Simulation summary

- La2NiSiO6 (P4/mmm), at 6 GPa: PET-OMat-S (machine-learned potential) average volume per atom 10.9 A^3/atom
- Na2In2GeS6 (Cc), +1.5% uniaxial strain along [100]: HSE06@PBE calculated direct band gap 3.208 eV; vs experiment: unstrained Na2In2GeS6 (Cc): band gap 3.17 eV (powder, 298 K, UV-vis diffuse reflectance)
- NiO, 2D slab: DFT (LDA) E_vac − EF 5.20 eV
- CuAlAsI, sheet, +1.2% biaxial strain in its plane: DFT-PBEsol (remark: doubtful) E_vac − EF 4.32 eV
- Bi2Se3 (Pnma), -1% biaxial strain in the (100) plane: PBE+D3(BJ) lattice parameter along the a axis 11.77 Å, lattice constant b 4.079 Å, c lattice constant 11.32 Å, crystal density 8.005 g/cc, average distance from each atom to its closest neighbor 2.814 Å, minimum first-shell distance around Bi 2.773 Å; vs experiment: Bi2Se3 (Pnma): a = 11.83, b = 4.09, c = 11.62 Å (diffraction, on the paper's own axes); unstrained Bi2Se3 (R-3m): density 7500 kg/m³
- SrAuBi (P63/mmc), +0.5% biaxial strain in the (10-10) plane: SevenNet-l3i5 (machine-learned potential) average volume per atom 31.3 A^3/atom; vs experiment: unstrained SrAuBi (P63/mmc): volume 28.80 Å³/atom (diffraction)
- rock-salt HfN (Fm-3m), -3% biaxial strain in the (001) plane: DFT-r2SCAN electronic DOS in a window of about ±0.2 eV centered on the Fermi energy 0.278 states/eV per atom, ⟨vF⟩ 11.42 10⁵ m/s, half-trace of the in-plane stress tensor (compression negative) -25.81 GPa
- half-Heusler TiPtSn, +1.5% biaxial strain in the (001) plane: DFT-PBE elastic strain energy 4.700 meV atom⁻¹, half-trace of the in-plane stress tensor (compression negative) 2.752 GPa
- PbZn5S2Se4 (Cm): r2SCAN+rVV10 hole eff. mass (directional harmonic avg.) 0.595 mₑ
- Ga2SbAs (P3m1), +3% biaxial strain in the (0001) plane, other dimensions held: DFT-PBE calculated band gap Eg 0.00 eV; vs experiment: unstrained GaAs0.5Sb0.5 (alloy, F-43m): band gap 0.81 eV
- zinc-blende AlP: MS2 average volume per atom 20.4 A^3/atom
- TiZr2O6 (Immm), at 3 GPa: MACE-MPA-0 (machine-learned potential) (remark: without LO-TO splitting) highest-frequency Γ mode without LO–TO splitting 642 cm-1
- SnGeSi4 (Imm2), -2.25% biaxial strain in the (001) plane, other dimensions held: DFT-PBEsol (remark: without LO-TO splitting) highest-frequency Γ mode without LO–TO splitting 488 cm-1
- thortveitite-type Cd2As2O7 (C2/m): HSE06@PBE calculated direct band gap 3.877 eV
- 4H-SiC, at 10 GPa: DFT-PBE lattice parameter along the a axis 3.050 Å, c lattice constant 9.983 Å, crystal density 3.312 g/cc, average distance from each atom to its closest neighbor 1.867 Å, minimum first-shell distance around Si 1.866 Å, first-shell Si bond distance (max.) 1.877 Å; vs experiment: SiC (4H, P63mc) at ambient pressure: a = 3.079, c = 10.073 Å; SiC (mixed 4H and 6H, P63mc) at ambient pressure: density 3.21 g/cm³ (ceramic, sintered with 1.5 wt% C added, about 0.6 wt% O in powder)
- FeNiO2 (P4/mmm), -2.25% biaxial strain in the (001) plane, other dimensions held: DFT-PBEsol magnetization M 1.33 μB/atom
- Pt5PdGe2Si (Amm2), at 6 GPa: PET-OMAD-S (machine-learned potential) average volume per atom 14.4 A^3/atom
- Pb6SeS5 (C2/m): DFT-PBE minimum first-shell distance around S 2.966 Å, first-shell S bond distance (max.) 3.035 Å
- Hf2VMoSi4 (Pmmm): DFT-r2SCAN calculated band gap Eg 0.00 eV
- β-Ge3N4 (P63/m), +1.5% uniaxial strain along [0001]: DFT-PBE electron band mass 0.21 mₑ
- wurtzite AlN (P63mc), -0.75% biaxial strain in the (0001) plane: DFT-r2SCAN average volume per atom 10.3 A^3/atom; vs experiment: unstrained AlN (P63mc): volume 10.43 Å³/atom (diffraction)
- CaCrCl5 (C2/c), spins alternating (001) planes: RPBE+U magnetization M 0.00 μB/atom
- SnSe, 2D slab: DFT-PBEsol EA 3.52 eV
- TiCo6Ge3Si3 (P3m1): DFT (LDA) (remark: doubtful: it includes the strain energy of another functional's geometry) ΔHf -0.51 eV atom⁻¹
- SrLuMn4O7 (Cc): DFT-r2SCAN highest spin moment of any atom 4.420 Bohr magnetons
- ScGaAl2N4 (P-42m), -0.8% biaxial strain in the (001) plane: DFT-PBEsol lattice parameter along the a axis 4.475 Å, c lattice constant 4.608 Å, crystal density 4.043 g/cc, average distance from each atom to its closest neighbor 1.933 Å, minimum first-shell distance around N 1.908 Å, first-shell N bond distance (max.) 2.048 Å
- In2AlSb3 (P3m1): DFT-r2SCAN calculated direct band gap 0.478 eV
- L10 NiFe (P4/mmm): PET-OMat-S (machine-learned potential) (remark: without LO-TO splitting) highest-frequency Γ mode without LO–TO splitting 284 cm-1
- forsterite (Mg2SiO4) (Pnma), -0.8% uniaxial strain along [100]: DFT-r2SCAN first-shell Si bond distance (max.) 1.657 Å, average transverse strain 0.166 %
- TaWN2 (Imm2), +2.25% shear strain between [100] and [001]: DFT-PBE electronic DOS in a window of about ±0.2 eV centered on the Fermi energy 0.355 states/eV per atom, ⟨vF⟩ 5.360 10⁵ m/s, elastic strain energy 3.852 meV atom⁻¹, stress in shear 5.088 GPa
- LuYIn2O6 (P3m1), at 9 GPa: rSCAN (remark: doubtful) hole eff. mass (directional harmonic avg.) 0.996 mₑ
- MoRuPt4Si6 (Pm): PET-OMat-S (machine-learned potential) incompressibility 184 GPa